{"compound": "MnV2O3", "space_group": "Cmcm, #63", "method": "r²SCAN", "largest atomic moment [μB]": 4.05, "magnetisation [T]": 0.00, "lead of parallel spins over the best other order [meV per magnetic atom]": -387}
{"compound": "KLi8CuCo5Si5O20", "space_group": "Pc, #7", "method": "r2SCAN+U", "largest atomic moment [μB]": 2.52, "magnetisation [T]": 0.00, "lead of parallel spins over the best other order [meV per magnetic atom]": -4}
{"compound": "URu2Si2", "space_group": "I4/mmm, #139", "method": "r²SCAN", "remark": "the magnetic order is undecided", "largest atomic moment [μB]": 2.26, "magnetisation [T]": 0.33, "size of the spin polarisation at Fermi level [%]": 3, "lead of parallel spins over the best other order [meV per magnetic atom]": 0.0, "experiment": "ordered moment = 0.03 μB (for U, low temperature ordered moment)"}
{"compound": "Y4V3SiO16", "space_group": "P-4m2", "method": "r2SCAN+U", "remark": "the magnetic order is undecided", "largest atomic moment [μB]": 0.18, "magnetisation [T]": 0.04, "lead of parallel spins over the best other order [meV per magnetic atom]": 0.0}
{"compound": "Cu31AuO48", "space_group": "R3", "method": "r2SCAN+U", "largest atomic moment [μB]": 0.89, "magnetisation [T]": 0.00, "lead of parallel spins over the best other order [meV per magnetic atom]": -60}
{"compound": "Heusler Co2TiSn", "space_group": "Fm-3m, #225", "method": "r²SCAN", "largest atomic moment [μB]": 1.25, "magnetisation [T]": 0.42, "size of the spin polarisation at Fermi level [%]": 100, "lead of parallel spins over the best other order [meV per magnetic atom]": 122, "experiment": "ordered moment = 1.03 μB (for Co, Moment per Co), saturation moment per atom = 0.49 μB (full Heusler)"}
{"compound": "iron monoaluminide", "space_group": "Imma, #74", "method": "r²SCAN", "largest atomic moment [μB]": 2.38, "magnetisation [T]": 0.00, "size of the spin polarisation at Fermi level [%]": 0.00, "lead of parallel spins over the best other order [meV per magnetic atom]": -44, "experiment": "FeAl (Pm-3m): ordered moment = 0 μB (for Fe)"}
{"compound": "K4Ti9Sb6Te6", "space_group": "R-3m, #166", "method": "r2SCAN+rVV10", "remark": "the magnetic order is undecided", "largest atomic moment [μB]": 0.65, "magnetisation [T]": 0.02, "size of the spin polarisation at Fermi level [%]": 18}
{"compound": "Y2Cu2O5", "space_group": "Pna21, #33", "method": "HSE06", "remark": "the magnetic order is undecided", "largest atomic moment [μB]": 0.71, "magnetisation [T]": 0.00, "lead of parallel spins over the best other order [meV per magnetic atom]": 0.0}
{"compound": "Co4Sc3Cr2V3O16", "space_group": "P1, #1", "method": "r²SCAN", "largest atomic moment [μB]": 2.50, "magnetisation [T]": 0.00, "lead of parallel spins over the best other order [meV per magnetic atom]": -62}
{"compound": "CuOsO4", "space_group": "I41md, #109", "method": "r²SCAN", "remark": "the magnetic order is undecided", "largest atomic moment [μB]": 0.24, "magnetisation [T]": 0.01, "size of the spin polarisation at Fermi level [%]": 3, "lead of parallel spins over the best other order [meV per magnetic atom]": 0.0}
{"compound": "Rb2GdScO4", "space_group": "P2/m, #10", "method": "HSE06", "largest atomic moment [μB]": 6.87, "magnetisation [T]": 0.00, "lead of parallel spins over the best other order [meV per magnetic atom]": -1}
{"compound": "AlCrO3", "space_group": "R32, #155", "method": "HSE06", "largest atomic moment [μB]": 2.41, "magnetisation [T]": 0.00, "lead of parallel spins over the best other order [meV per magnetic atom]": -36}
{"compound": "Sc23CmTe12S24", "space_group": "Pmm2, #25", "method": "r2SCAN+rVV10", "remark": "the magnetic order is undecided", "largest atomic moment [μB]": 6.59, "magnetisation [T]": 0.05, "lead of parallel spins over the best other order [meV per magnetic atom]": 0.0}
{"compound": "Ba2FeO4", "space_group": "I4/mmm", "method": "r²SCAN", "remark": "the magnetic order is undecided", "largest atomic moment [μB]": 3.15, "magnetisation [T]": 0.43, "size of the spin polarisation at Fermi level [%]": 33, "lead of parallel spins over the best other order [meV per magnetic atom]": 1}
{"compound": "Sc12Co2OsSnSi2", "space_group": "Immm, #71", "method": "r²SCAN", "remark": "the magnetic order is undecided", "largest atomic moment [μB]": 0.67, "magnetisation [T]": 0.00, "size of the spin polarisation at Fermi level [%]": 57, "lead of parallel spins over the best other order [meV per magnetic atom]": 0.0}
{"compound": "Sr3Cu3Mn2O4S3", "space_group": "P2", "method": "r²SCAN", "largest atomic moment [μB]": 3.62, "magnetisation [T]": 0.00, "size of the spin polarisation at Fermi level [%]": 0.00, "lead of parallel spins over the best other order [meV per magnetic atom]": -36}
{"compound": "K3PtO4", "space_group": "Pnnm, #58", "method": "r²SCAN", "largest atomic moment [μB]": 0.85, "magnetisation [T]": 0.00, "lead of parallel spins over the best other order [meV per magnetic atom]": -8}
{"compound": "Mg10Ni5Sc4O21", "space_group": "C2/m, #12", "method": "r2SCAN+U", "largest atomic moment [μB]": 1.68, "magnetisation [T]": 0.00, "lead of parallel spins over the best other order [meV per magnetic atom]": -35}
{"compound": "La17CmO24Cl6", "space_group": "P2/m, #10", "method": "r²SCAN", "remark": "the magnetic order is undecided", "largest atomic moment [μB]": 6.54, "magnetisation [T]": 0.09, "lead of parallel spins over the best other order [meV per magnetic atom]": 0.0}
{"compound": "MnCrHfO7", "space_group": "R-3", "method": "r2SCAN+U+rVV10", "remark": "the magnetic order is undecided", "largest atomic moment [μB]": 2.61, "magnetisation [T]": 0.28, "lead of parallel spins over the best other order [meV per magnetic atom]": 0.0}
{"compound": "Ni2Pd2Pt5", "space_group": "I4/mmm", "method": "r²SCAN", "largest atomic moment [μB]": 1.05, "magnetisation [T]": 0.42, "size of the spin polarisation at Fermi level [%]": 54, "lead of parallel spins over the best other order [meV per magnetic atom]": 20}
{"compound": "Ba12MoSn4P11", "space_group": "P1, #1", "method": "r2SCAN+rVV10", "remark": "the magnetic order is undecided", "largest atomic moment [μB]": 1.90, "magnetisation [T]": 0.04, "lead of parallel spins over the best other order [meV per magnetic atom]": 1}
{"compound": "Ni19FeO20", "space_group": "C2/m, #12", "method": "r2SCAN+U", "largest atomic moment [μB]": 3.41, "magnetisation [T]": 0.00, "lead of parallel spins over the best other order [meV per magnetic atom]": -106.1}